First-principles data

CaPb3Ag4Bi4 [Cm, no. 8] by GGA-PBEsol → enthalpy of formation -0.10 eV/atom
NbW3CN3 [P-6m2, no. 187], tantalum at the tungsten position, 1 in every 9 substituted by vdW-DF3-opt1 → N(E) within ~0.4 eV of EF 0.327 states/eV per atom
ZrTi5C6 [P-3m1] by TASK → N(E) within ~0.4 eV of EF 0.124 states/eV per atom
CaAu2Si2 [I4/mmm, no. 139], neutral gold monovacancy, supercell of 25 atoms by HSE → N(E) within ~0.4 eV of EF 0.261 states/eV per atom
CaRh2GaSi [I4mm, no. 107], arsenic at the silicon position, 1 in every 5 substituted by GGA-PBEsol → N(E) within ~0.4 eV of EF 0.388 states/eV per atom
Mn3WO6 [R-3, no. 148], neutral tungsten monovacancy (site 2 of 2), supercell of 40 atoms by TASK (remark: not the ground state) → net spin magnetic moment per cell 54 μB, highest spin moment of any atom 4.502 μB
Ba2In2O5 [Pmm2], neutral O vacancy (site 4 of 4), 36-atom cell by SG4 → theoretical widest band gap in the vicinity of the Fermi level 1.442 eV, theoretical highest occupied to lowest unoccupied eigenvalue gap 1.442 eV [measured: Ba2In2O5 (Ima2): optical gap = 2.94 eV (at an unstated temperature, by diffuse reflectance spectroscopy, on a polycrystal)]
Ba8V7O22 [R-3m, no. 166], molybdenum at the vanadium position (site 4 of 4), 1 in every 7 substituted by r²SCAN → N(E) within ~0.4 eV of EF 0.288 states/eV per atom, near-EF spin polarization 87.50 %, net spin magnetic moment per cell 8 μB, highest spin moment of any atom 1.768 μB